Within LAK, Mg2BaSb2 in P-3m1 (at 4.5 GPa) is found to have a calculated band gap of 1.22 eV. BiH3 in Pm-3m was studied in HSE06, where its calculated band gap equals 0.00 eV. Within HSEsol, ordered Ga0.5In0.5N in P3m1 is found to have a calculated band gap of 1.40 eV. Measurements on Ga0.5In0.5N (alloy, wurtzite, P63mc) find a band gap of 1.75 eV (film, 295 K, optical absorption). Within GW (G₀W₀@PBE), InAlN2 in P3m1 is found to have a calculated band gap of 1.66 eV. Measurements on Al0.5In0.5N (alloy, wurtzite, P63mc) find an optical gap of 2.56 eV (film, sputtered on sapphire, degenerate n-type 10^20-10^21 cm-3, Burstein-Moss shifted).